First-principles data

rhombohedral ZnSb2Te4 [R-3m] | r2SCAN+D4 | bulk modulus B 31 GPa
orthorhombic Tm2CaS4 [Pnma] | r²SCAN | bulk modulus B 71 GPa
MnFeSn4 [I422], (110) surface | r²SCAN (remark: on the first side of (110), N next to Fe and Mn, H to Fe) | activation barrier Ea for NH3(ads) dissociation calculated with the r2SCAN functional 1.15 eV | kinetic barrier to dissociative adsorption of NH3 gas with the r2SCAN meta-GGA 0.88 eV | r2SCAN saddle-point energy for NH3 dissociation 0.881 eV
yuanjiangite (SnAu) | r²SCAN | modulus of rigidity 23 GPa | modulus of elasticity in tension 64 GPa; vs expt.: Young's modulus = 87 GPa (nanoindentation)
thortveitite-type Cd2As2O7(021) surface | r²SCAN | E_surf 0.74 J m⁻²
tetragonal AlInBaTe4(100) surface [P4/nbm] | the study of adsorption in HSE06 (starting from r2SCAN's structures) | H adsorption energy (HSE06) 1.36 eV
Chevrel-phase Mo6YSe8 | r²SCAN | bulk modulus B 80 GPa
orthorhombic Bi2SnSr2 [Immm] | r²SCAN | formation enthalpy -0.76 eV per atom
orthorhombic TiBi2O5 [Cmc21] | r²SCAN | ε_STH − ε_VBM 1.23 eV | energy gain upon hole self-trapping 0.43 eV | O-centered hole polaron level depth 0.00 eV
orthorhombic MnHfSi2(100) surface [Pbam] | r²SCAN | E_surf 2.04 J m⁻²
orthorhombic Y2BaO4 [Pnma] | G0W0@r2SCAN | computed G0W0 band gap 5.49 eV
trigonal Pt2MgSc3 [P-3m1] | r²SCAN | net magnetization 0.00 μB per atom
Ga5Yb3O12 garnet | HSE06 | computed min. direct gap 4.83 eV | computed band gap with SOC 4.60 eV | crystallographic density Dx 7.75 g/cm^3 | energy relative to the most stable decomposition products -32 meV/atom
rhombohedral Ni7MgC32O32 [R3], NM calculation | r2SCAN+rVV10 | crystallographic density Dx 1.94 g/cm^3 | cohesion energy 5.80 eV per atom
tetragonal InMg2AgTe4 [I-42m], neutral missing In atom | PBEsol | change in total cell magnetization due to one vacancy 0.00 μ_B
α-Fe2O3(0001) surface [R-3c] | r2SCAN+U+rVV10 | E_surf 1.64 J m⁻²; vs expt.: Fe2O3 (haematite, R-3c): mean surface energy = 1.357 J/m² (surface free energy in vacuo)
Zr2Cu2In [P42/mnm], (100) surface | r²SCAN | work function φ 3.65 eV
tetragonal ThSbSe [P4/nmm] | r²SCAN | crystallographic density Dx 8.90 g/cm^3 | energy relative to the most stable decomposition products 35 meV/atom | cohesion energy 5.12 eV per atom | density of states at the Fermi level 0.44 per eV per atom
Ag8Hg3Sn4TaSe16 [P1] | HSE06 | computed band gap 0.39 eV
tetragonal SnPb3Te4 [P4/mmm], Co interstitial | r2SCAN+rVV10 | single-atom cobalt binding energy in the host -1.68 eV | effective volume of one added cobalt atom 17.8 Å^3 | change in total magnetic moment of the cell on adding one Co atom 1 μ_B
monoclinic Zn3Na2F8 [C2/m] | an optimally tuned hybrid with spin-orbit coupling | computed band gap 10.17 eV
V15AuC8 [Cm] | r²SCAN | modulus of rigidity 124 GPa | modulus of elasticity in tension 313 GPa
LaAc4Pt4 [C2/m], (001) surface | RPBE | RPBE adsorption energy of C 3.743 eV | ΔE_ads(CH3) at the RPBE level 0.62 eV | RPBE adsorption energy difference ΔE_C − ΔE_CH3 3.12 eV
Zn35CrO36 [P3m1] | HSE06 | computed band gap 0.00 eV